First-principles data

| formula | symmetry | functional | formation energy per atom [eV atom⁻¹] | expt. |
|---|---|---|---|---|
| TbTc2 | P63/mmc | r²SCAN | -0.18 | - |
| KOSbSe | Cc | r2SCAN+rVV10 | -1.23 | - |
| AgTa2O6 | P4/mmm | r²SCAN | -2.33 | - |
| CuGe3La2Pd4 | P-4m2 | r²SCAN | -0.80 | - |
| MgPd9Zn2 | P4/mmm | r²SCAN | -0.36 | - |
| Al6Pd5Rh | Cmmm | r²SCAN | -0.92 | - |
| Ca6GaIn5 | Cmmm | r²SCAN | -0.56 | - |
| Sn2GeTe3 | Pm | r2SCAN+rVV10 | -0.19 | - |
| CaPt2Sn2 | P21/m | r²SCAN | -0.81 | - |
| Ag8GeTe6 | P1 | r2SCAN+rVV10 | -0.06 | Ag8GeTe6 (F-43m): formation enthalpy = -217.5 kJ/mol (EMF with solid Ag+ electrolyte) |
| B2Os2Sm | Fddd | r²SCAN | -0.53 | - |
| AuNiPt2 | P4mm | r²SCAN | -0.01 | - |
| La2Cu3AuAs4 | P-4m2 | r²SCAN | -0.73 | - |
| Sc2TiZn | P4/mmm | r²SCAN | -0.15 | - |
| ScSnY | P4/nmm | r²SCAN | -0.75 | - |
| Rh2IrPt | P4/mmm | r²SCAN | -0.05 | - |